Calculated properties

With r2SCAN, we obtain for a (101)-oriented Zr2Se surface [Pnma, orthorhombic] an E_surf of 1.40 J/m2.

Calculations on Ga8CrTa7F48 [P1] with r2SCAN (remark: the magnetic order is undecided) yield a net magnetization of 0.08 μB per atom.

Calculations on PrAsO4 [I41/a] with HSE06 (remark: 4f levels left out) yield a calculated VBM–CBM gap of 6.20 eV.

With r2SCAN+rVV10, we obtain for SnSO4 [P-1, triclinic] a ρ_calc of 4.24 g/cm^3, an energy relative to the most stable decomposition products of 72 meV atom⁻¹ and a crystal binding energy relative to isolated atoms of 4.49 eV per atom. As measured, SnSO4 (orthorhombic, Pnma) has a density of 4.15 g/cm³ (298 K).

With r2SCAN, we obtain for Rb2HgO2 [I4/mmm, tetragonal] a cell volume per atom of 24.4 Å³ per atom. In experiments on it, the volume is 24.39 Å³/atom (diffraction).

With r2SCAN, we obtain for monoclinic double perovskite Sr2ScNbO6 a static dielectric constant of 39.7.

Calculations on Ca4Sb2Te [I-42d, tetragonal] with G0W0@r2SCAN (with r2SCAN's spin-orbit coupling added) yield a calculated smallest direct gap from G0W0 with spin-orbit coupling of 2.43 eV and a smallest vertical gap minus band gap by single-shot GW including spin-orbit effects of 0.28 eV.

Calculations on Ba2NiUO6 [Fm-3m] with r2SCAN (remark: the magnetic order is undecided) yield a net magnetization of 0.00 μB per atom.